{"compound": "Bi₂OSe₂", "space_group": "P4/nmm, No. 129", "method": "HSE06@PBE", "calculated smallest direct gap [eV]": 0.996}
{"compound": "BiInSe₃", "system": "two-dimensional crystal, +1.6% biaxial strain in its plane", "method": "HSE06@PBE", "calculated smallest direct gap [eV]": 1.835}
{"compound": "Li₂HOI", "space_group": "Pnma, No. 62", "system": "+1.8% shear strain between [100] and [010]", "method": "GGA-PBE", "calculated smallest direct gap [eV]": 4.378}
{"compound": "KLaSn2O6", "space_group": "P4/mmm", "method": "PBE0", "calculated smallest direct gap [eV]": 4.445}
{"compound": "CaCo₂O₄", "space_group": "Cmcm, No. 63", "system": "-2.25% biaxial strain in the (001) plane, other dimensions held", "method": "DFT-LDA", "remark": "doubtful: the gap is so narrow that the bands may be crossed or inverted", "calculated smallest direct gap [eV]": 0.137}
{"compound": "Ba2TiPbO6", "space_group": "Amm2", "system": "+0.75% biaxial strain in the (001) plane", "method": "GGA-PBE", "calculated smallest direct gap [eV]": 1.044}
{"compound": "SnGeSiS₆", "space_group": "Cc, No. 9", "system": "-3% biaxial strain in the (001) plane", "method": "HSE06@PBE", "calculated smallest direct gap [eV]": 2.858}
{"compound": "Mg₂CdO₃", "space_group": "P-3m1, No. 164", "method": "DFT-LDA", "calculated smallest direct gap [eV]": 2.151}
{"compound": "WS₃", "space_group": "P-42₁m, No. 113", "method": "HSE06 hybrid DFT", "calculated smallest direct gap [eV]": 1.888}
{"compound": "ordered Hf₀.₂₅Zr₀.₇₅Se₂", "space_group": "P-4m2, No. 115", "system": "at 1 GPa", "method": "r2SCAN meta-GGA", "calculated smallest direct gap [eV]": 0.717}
{"compound": "Sr2BiNbO6", "space_group": "Pmm2", "method": "HSE06@PBE", "calculated smallest direct gap [eV]": 3.324}
{"compound": "laurite (RuS₂)", "system": "-4.5% uniaxial strain along [111]", "method": "HSE06@PBE", "calculated smallest direct gap [eV]": 2.006, "experiment": "unstrained RuS2 (Pa-3): smallest direct gap = 1.85 eV"}
{"compound": "MoSeTe", "space_group": "P3m1, No. 156", "system": "-1.5% biaxial strain in the (0001) plane", "method": "PBE0@PBE", "calculated smallest direct gap [eV]": 1.798}
{"compound": "ZnCd₂Hg₃S₃Te₃", "space_group": "Cm, No. 8", "system": "+1% biaxial strain in the (001) plane", "method": "PBE0", "calculated smallest direct gap [eV]": 0.831}
{"compound": "4H-SiC", "system": "-1% biaxial strain in the (0001) plane", "method": "GGA-PBEsol", "calculated smallest direct gap [eV]": 3.195, "experiment": "unstrained SiC (3C, F-43m): smallest direct gap = 5.8 eV (X5v-X1c critical point transition, assigned with band calculation, reflectivity)"}
{"compound": "Li₂SrSnS₄", "space_group": "I-42m, No. 121", "system": "at 3 GPa", "method": "GW (G0W0@PBEsol)", "calculated smallest direct gap [eV]": 3.927, "experiment": "Li2SrSnS4 (tetragonal, I-42m) at ambient pressure: band gap = 3.1 eV"}
{"compound": "HgCd₂SSe₂", "space_group": "Imm2, No. 44", "method": "PBE0@PBE", "calculated smallest direct gap [eV]": 1.506}
{"compound": "LiCaF₃", "space_group": "Pm-3m, No. 221", "method": "GW (G0W0@LDA)", "calculated smallest direct gap [eV]": 10.71}
{"compound": "WCrSe₄", "space_group": "P-6m2, No. 187", "method": "GGA-PBE", "calculated smallest direct gap [eV]": 0.371}
{"compound": "MoO3", "space_group": "Pm-3m", "method": "r2SCAN meta-GGA", "calculated smallest direct gap [eV]": 1.275, "experiment": "MoO3 (orthorhombic alpha-MoO3, Pnma): smallest direct gap = 3.2 eV (nanostructure, diffuse reflectance spectroscopy)"}
{"compound": "ordered MoS₀.₇₅Te₁.₂₅", "space_group": "Cm, No. 8", "system": "-2.25% uniaxial strain along [100]", "method": "HSE06@PBE", "remark": "doubtful", "calculated smallest direct gap [eV]": 0.731}
{"compound": "Hf₂TeSeS₂", "system": "two-dimensional crystal", "method": "r2SCAN meta-GGA", "calculated smallest direct gap [eV]": 1.031}
{"compound": "cubic CsSnBr₃", "space_group": "Pm-3m, No. 221", "system": "+2% uniaxial strain along [110], other dimensions held", "method": "GGA-PBEsol", "calculated smallest direct gap [eV]": 0.646}
{"compound": "Cs2TiF6", "space_group": "P-3m1", "system": "+0.75% biaxial strain in the (0001) plane", "method": "GGA-PBEsol", "calculated smallest direct gap [eV]": 5.062}